When the (010) facet of orthorhombic Ga3NAsSb (space group Imm2) (d_slab = 9.8 Å) is calculated with r²SCAN+SOC, the theoretical bandgap is 0.00 eV.

We ran PBEsol on the neutral O vacancy (site 1 of 2) in monoclinic LiRuO3 (space group C2/m) (calculated in a cell of 30 atoms) and found that its density of states within about 0.4 eV of the Fermi energy is 0.512 states/eV per atom.

We ran TPSS on orthorhombic Zr6SnGeSi2 (space group Amm2) (remark: doubtful: it includes the strain energy of another functional's geometry) and found that its enthalpy of formation is -0.83 eV/atom.

We ran PET-OMat-S (machine-learned potential) on a neutral In-on-Ru antisite (next to 6 In and 3 La) in trigonal LaRuIn (space group P31m) (27 atoms per supercell, pure elements as reference) and found that its energy of formation is -0.06 eV.

We ran PBEsol on the (11-20) facet of trigonal ZrTa2SiC4 (space group P3m1) (d_slab = 6.7 Å) and found that its E_surf is 1.89 J m⁻².

We ran LDA on the (001) facet of orthorhombic MoPt2 (space group Immm) (d_slab = 16.5 Å) and found that its workfunction is 5.43 eV.

When the (010) facet of orthorhombic MnRh6Al5 (space group Cmmm) (d_slab = 12.6 Å) is calculated with PBEsol, the magnetic moment is 0.36 μB per atom.

We ran HISS on a Cl atom occupying an O lattice site (site 3 of 4) in triclinic Cu3Nb2O8 (space group P-1) (doped with 6.25% chlorine) (remark: not the ground state; doubtful) and found that its theoretical widest DOS gap near the Fermi level E_F is 0.801 eV. Experiment gives Cu3Nb2O8 (P-1) a band gap of 2.5 eV (film, 145 nm, 295 K, UV-vis absorption edge).

When the (100) facet of tetragonal CaYSe2F (space group P4/nmm) (d_slab = 7.9 Å) is calculated with PBEsol, the electron affinity χ is 3.92 eV.

We ran SCAN on a B atom occupying a C lattice site in cubic Cr23C6 (space group Fm-3m) (site fraction 1/6) and found that its density of states within about 0.4 eV of the Fermi energy is 0.775 states/eV per atom.

When the (111) surface of Hf6Al2N (space group Fm-3m) (20.1 Å film) is calculated with PBEsol, the density of states within about 0.2 eV of the Fermi energy is 0.960 states/eV per atom.

When tetragonal YMo2Si2C (space group P4/mmm) is calculated with r²SCAN, the a-axis lattice constant is 4.204 Å and the c-axis lattice parameter is 5.284 Å.

We ran PBEsol on the (11-20) facet of trigonal In4PAsSb2 (space group P3m1) (d_slab = 6.6 Å) and found that its E_surf is 0.43 J m⁻².

We ran PET-MAD-S 1.6 (machine-learned potential) on a Li atom occupying a Si lattice site in tetragonal Hf3Si2 (space group P4/mbm) (site fraction 1/12) and found that its substitution energy E_sub is 2.95 eV.

We ran LDA on the (110) facet of cubic ZrIrPdAl (space group F-43m) (d_slab = 9.0 Å) and found that its workfunction is 4.35 eV.

We ran r²SCAN+D3(BJ) on a Bi atom occupying a Se lattice site (site 4 of 4) in trigonal In3Ga5Se4S4 (space group P3m1) (site fraction 1/12) and found that its substitution energy E_sub is 2.58 eV.